crystal	space group	system	observed	method	remark	result
B2 CoAl	-	-	-	EAM (force field)	without LO-TO splitting	top optical phonon 373 cm⁻¹
inverse perovskite Sc₃InC	-	-	-	PBEsol	-	longitudinal speed of sound in a polycrystal 6.843 km/s; transverse speed of sound in a polycrystal 4.298 km/s; elastic Debye temperature 534.7 K
α′-Ag₃In	Pm-3m	-1.5% (001) biaxial strain, out-of-plane dimension fixed	-	PBEsol+D3(BJ)	-	mean Fermi velocity 12.76 10⁵ m/s; mean in-plane stress, positive in tension -4.155 GPa
SiGe	P-6m2	+3.6% (0001) biaxial strain, out-of-plane dimension fixed	-	PBEsol	-	energy relative to the unstrained cell 32.56 meV/atom; mean in-plane stress, positive in tension 6.297 GPa
C11b Ti₂Pd	-	biaxially strained by -0.75% in the (001) plane	-	revPBE	-	density of states within about 0.2 eV of the Fermi level 0.703 states/eV per atom; mean Fermi velocity 3.812 10⁵ m/s; energy relative to the unstrained cell 0.937 meV/atom; mean in-plane stress, positive in tension -1.074 GPa
PtRu₃	Pmmm	at the lattice parameters of PtCu₃	-	PBEsol+SOC	-	density of states within about 0.2 eV of the Fermi level 0.881 states/eV per atom; mean Fermi velocity 5.216 10⁵ m/s
α-Sn	Fd-3m	-0.8% biaxial strain in the (110) plane	-	r2SCAN+SOC	-	density of states within about 0.2 eV of the Fermi level 0.036 states/eV per atom
T2-MgAl2C2	P-3m1	+1.6% biaxial strain in the (11-20) plane	unstrained MgAl2C2 (P-3m1): a = 3.377 Å	PBEsol	-	lattice constant a 3.410 Å; lattice constant c 5.865 Å; density 2.909 g/cm³; mean distance to the nearest neighbour 2.109 Å; shortest distance from C to its first shell of neighbours 2.009 Å; longest distance from C to its first shell of neighbours 2.220 Å
TaPd₂	Immm	-	-	LDA	-	density of states within about 0.2 eV of the Fermi level 0.570 states/eV per atom; mean Fermi velocity 5.474 10⁵ m/s
Na	Im-3m	biaxially strained by -1% in the (110) plane	unstrained Na (bcc, Im-3m): plasma energy = 5.71 eV (optical)	rVV10	-	density of states within about 0.2 eV of the Fermi level 0.441 states/eV per atom; mean Fermi velocity 10.93 10⁵ m/s; Drude plasma energy (mean over directions) 6.192 eV; resistivity times mean free path, ρλ (mean over directions) 13.51 10⁻¹⁶ Ω m²
smithsonite (ZnCO₃)	R-3c	-	highest zone-centre phonon = 1408 cm⁻¹ (powder, Raman)	PBEsol	without LO-TO splitting	top optical phonon 1404 cm⁻¹
AuAgIn	F-43m	-	-	LDA	-	volume 20.9 Å³ per atom
beta-SrBr₂	-	-	-	PBEsol	-	Poisson's ratio (Hill average) 0.340; longitudinal speed of sound in a polycrystal 3.338 km/s; transverse speed of sound in a polycrystal 1.643 km/s; elastic Debye temperature 172.0 K
MoPdSi₂	P4/mmm	-	-	PBEsol	-	elastic constant C13 137.9 GPa; elastic constant C33 318.4 GPa; elastic constant C44 15.94 GPa; Poisson's ratio (Hill average) 0.416; longitudinal speed of sound in a polycrystal 5.606 km/s; transverse speed of sound in a polycrystal 2.121 km/s
hcp Mg	P63/mmc	+4.5% biaxial strain in the (10-10) plane, other dimensions held	-	EAM (force field)	-	lowest optical phonon at the zone centre (negative if imaginary) 98.99 cm⁻¹
sphalerite ZnTe	-	-	band gap = 2.39 eV (2 K)	HSE06@PBE	-	calculated band gap 2.23 eV
MgAg₂Al	Fm-3m	-	-	PBEsol	-	density of states within about 0.2 eV of the Fermi level 0.209 states/eV per atom; mean Fermi velocity 12.96 10⁵ m/s; shear modulus (Hill average) 35.32 GPa; Young's modulus (Hill average) 94.13 GPa; elastic constant C11 112.0 GPa; elastic constant C12 84.53 GPa
CaZn2P2	P-3m1	-2% uniaxial strain along [0001]	-	LDA (VWN)	-	mean electron mass 0.32 electron masses
rock-salt CaS	-	-	-	PBE	-	elastic constant C44 33.65 GPa; Poisson's ratio (Hill average) 0.220; longitudinal speed of sound in a polycrystal 6.529 km/s; transverse speed of sound in a polycrystal 3.913 km/s; elastic Debye temperature 451.5 K
Ga₂InP₃	P3m1	-	-	PET-MAD-S 1.6 (machine-learned potential)	-	energy of formation -0.44 eV per atom
α-GeTe	R3m	-	GeTe (Fm-3m): volume = 27.27 Å³/atom (diffraction)	PBE	-	volume 29.4 Å³ per atom
Rb₄ICl₃	Pm-3m	-	-	PBE	-	mean electron mass 0.42 electron masses
SrAlSiH	P3m1	biaxially strained by -2.25% in the (0001) plane	-	PET-OMat-S (machine-learned potential)	-	volume 18.6 Å³ per atom
antifluorite Na₂O	-	-	-	PBEsol	doubtful; without LO-TO splitting	top optical phonon 282 cm⁻¹
LiNbO₂	P6₃/mmc	-	-	vdW-DF-cx	-	mean electron mass 1.70 electron masses
cristobalite-type BPO₄	-	-	-	PBEsol	without LO-TO splitting	top optical phonon 1098 cm⁻¹
MoZr2C2N	P3m1	-	-	PET-OMAD-S (machine-learned potential)	-	volume 11.5 Å³ per atom
rock-salt ScP	Fm-3m	at 16 GPa	ScP (Fm-3m) at ambient pressure: volume = 18.74 Å³/atom (diffraction)	PBE	-	volume 16.5 Å³ per atom
WMoC	I-4m2	-	-	SevenNet-l3i5 (machine-learned potential)	-	bulk modulus 236 GPa
cubic diamond (C)	-	P = 8 GPa	C (cubic, Fd-3m) at ambient pressure: density = 3.51 g/cm³; C (diamond, Fd-3m) at ambient pressure: a = 3.567 Å (300 K)	PBEsol	-	lattice constant a 3.536 Å; density 3.608 g/cm³; mean distance to the nearest neighbour 1.531 Å; shortest distance from C to its first shell of neighbours 1.531 Å; longest distance from C to its first shell of neighbours 1.531 Å; change in volume -1.704 %
fergusonite YNbO₄	-	-	-	PBEsol	-	bulk modulus 155 GPa
In2PSb	R-3m	-	-	LDA	-	volume 23.3 Å³ per atom